Computed values

We ran LDA (VWN) on NbMoGe4 [C2/m] and found that its calculated band gap is 0.00 eV.
When Cu3Au-type Mn3Pt (+1.2% uniaxial deformation along [110]) is calculated with DFT-PBEsol (remark: doubtful), the calculated band gap is 0.00 eV. Experiment gives unstrained Mn3Pt (cubic L1_2, Pm-3m) a band gap of 0 eV (metallic, no gap).
We ran r2SCAN+D3(BJ)-ATM+SOC on MgYAu2Hg2 [P-3m1] and found that its calculated band gap is 0.00 eV.
We ran TPSSh on RaSrPd2O6 [P3m1] and found that its calculated band gap is 2.61 eV.
When NaLi3H4Se4 [C2] is calculated with DFT-HSE06, the calculated band gap is 3.88 eV.
When SbGaO3 [Pcca] is calculated with DFT-HSE06, the calculated band gap is 2.71 eV.
When Cs2La2SSe3 [P3m1] (ε_biax = -0.75% in the (0001) plane) is calculated with DFT-HSE06, the calculated band gap is 2.97 eV.
We ran DFT-HSE06 on Sr4B2O6BrCl [P3m1] and found that its calculated band gap is 4.69 eV.
When ScBi2SbS6 [P1] is calculated with DFT-HSE06, the calculated band gap is 2.40 eV.
We ran DFT (LDA) on Au2AgNiIn2 [C2] (ε_biax = +1% in the (010) plane) and found that its calculated band gap is 0.00 eV.
When Y2ScGaN [P4/mmm] is calculated with optB88-vdW, the calculated band gap is 0.00 eV.
We ran PBEsol0+SOC on BaSr2CaSe4 [Cmmm] and found that its calculated band gap is 3.26 eV.
When SnPt2Se6 [P-3m1] ((0001)-plane biaxial strain: +1.5%, cell clamped out of plane) is calculated with HSE06+D3(BJ), the calculated band gap is 0.00 eV.
We ran TPSSh on K2TeBr4I2 [I4/m] (ε_biax = +1.5% in the (001) plane) and found that its calculated band gap is 2.36 eV.
We ran mBEEF on Cu6MgAl [Fm-3m] (constrained to the Pt6MgAl lattice) and found that its calculated band gap is 0.00 eV.
We ran HSE12s on Pb3Se2Te [P2_1/m] and found that its calculated band gap is 0.86 eV.
We ran DFT-HSE06 on In3GaAlN5 [R3m] and found that its calculated band gap is 1.19 eV.
We ran DFT-HSE06 on BeCd3S4 [I-42m] and found that its calculated band gap is 2.74 eV.
We ran DFT-HSE06 on Zn2Hg2Se3Te [P3m1] (constrained to the Cd2Hg2Se3Te lattice) and found that its calculated band gap is 0.35 eV.
When Al4AsBi3 [Pmm2] is calculated with rSCAN, the calculated band gap is 0.30 eV.
When Al3PSb2 [P3m1] is calculated with DFT-HSE06, the calculated band gap is 1.00 eV.
We ran AM05 on Ti2SnO6 [P-31m] and found that its calculated band gap is 1.88 eV.
We ran DD-PBE0 on Rb2BaThSe4 [P2/m] and found that its calculated band gap is 3.29 eV.
When SnWS2Te2 [P3m1] is calculated with HSE12, the calculated band gap is 0.00 eV.
When HfNCl [R-3m] is calculated with optB88-vdW (remark: doubtful: it relaxed to a cell whose proportions differ from the given one's by over 8%), the calculated band gap is 2.21 eV. Experimentally, it has a band gap of 3.5 eV (β, indirect, approximate).
We ran DFT (LDA) on BeSnPAs [Cc] and found that its calculated band gap is 0.69 eV.
When LaAg3Si [Cm] (constrained to the LaAg3Ga lattice) is calculated with rev-vdW-DF2, the calculated band gap is 0.00 eV.
We ran DFT (LDA) on In2GaAlP4 [Cm] (-3.6% biaxial strain in the (100) plane, other dimensions held) and found that its calculated band gap is 0.92 eV. As measured, unstrained Al0.25Ga0.25In0.5P (alloy, F-43m) has a band gap of 2.25 eV (disordered alloy, at direct-indirect crossover composition).
We ran DFT-r2SCAN on CaPtAs2O8 [C2/m] (ε_biax = +2% in the (001) plane) and found that its calculated band gap is 1.81 eV.
When chalcopyrite CuGaSe2 [I-42d] is calculated with optB88-vdW, the calculated band gap is 0.00 eV. In experiments on it, the band gap is 1.67 eV (chalcopyrite, direct).
We ran GW (G0W0 from r2SCAN) on Mg2CdZn2Se5 [R3m] and found that its calculated band gap is 2.42 eV.
We ran RS-DDH on MgIn2GeN4 [I-42m] (ε_biax = -1% in the (100) plane) and found that its calculated band gap is 2.11 eV.